Simulation summary

| Crystal | Symmetry | measured | Method | Incompressibility [GPa] |
|---|---|---|---|---|
| Mg6RhAg | I4/mmm | - | r2SCAN | 56 |
| Fe2Rh3Ir3 | #47 | - | r2SCAN | 275 |
| CaLaON | #160 | - | r2SCAN | 111 |
| RuPt7 | #225 | - | r2SCAN | 260 |
| Ta2NbSi6 | C222 | - | r2SCAN | 192 |
| Ga4SnS7 | #7 | - | r2SCAN | 34 |
| Zr6NiTe2 | #189 | - | r2SCAN | 121 |
| Sr4In3Si | #25 | - | r2SCAN | 33 |
| Lu2Ni2In | #127 | - | r2SCAN | 98 |
| MoRh2 | #63 | - | r2SCAN | 293 |
| SrGeSeO6 | P-31c | - | r2SCAN | 121 |
| Sr6PdAu5 | #65 | - | r2SCAN | 44 |
| YSc2Sb | #63 | - | r²SCAN+rVV10 | 71 |
| ScHfIr2 | #123 | - | r2SCAN | 186 |
| Co3Se4 | C2/m | - | r2SCAN | 84 |
| alpha-AuSe | - | - | r²SCAN+rVV10 | 38 |
| Cs2MgH4 | #139 | - | r2SCAN | 17 |
| Ca2MgIn9 | #123 | - | r2SCAN | 42 |
| Ti2CrGa | #123 | - | r2SCAN | 139 |
| NbWFe4 | #216 | - | r2SCAN | 204 |
| Ni2Mn3V(PO4)6 | #1 | - | r²SCAN+U | 145 |
| Ba3AlSb2O9 | #164 | - | r2SCAN | 155 |
| Zn2In2Ga3 | C2/m | - | r2SCAN | 54 |
| Mn3Fe5 | #65 | - | r2SCAN | 122 |
| Ag8Te3Se | #1 | - | r2SCAN | 40 |
| Nb2NiRh | P4/mmm | - | r2SCAN | 220 |
| CaMgAg2Al2 | #164 | - | r2SCAN | 58 |
| YMnFeGe2 | I-4m2 | - | r2SCAN | 97 |
| K4RuO4 | I4/m | - | r2SCAN | 35 |
| VO2 | P-1 | VO2 (monoclinic M1, P21/c): bulk modulus = 194 GPa (single crystal, 300 K, single-crystal XRD equation of state) | r²SCAN+U | 130 |
| V2(PO4)(P2O7) | #2 | - | r²SCAN+U | 87 |
| TaCo2B4 | #71 | - | r2SCAN | 313 |